Simulation summary

PBE run on NaTlO2 (R-3m) finished: atomic volume = 14.1 Å³ per atom
r²SCAN+rVV10 run on CuCl (P42/m) finished: atomic volume = 19.2 Å³ per atom; vs experiment: CuCl (P63mc): volume = 21.25 Å³/atom (diffraction)
r²SCAN+rVV10 run on TlCu(CO3)(OH) (P63/m) finished: atomic volume = 12.7 Å³ per atom
r2SCAN run on BaHg2As2 (P-3m1) finished: atomic volume = 28.0 Å³ per atom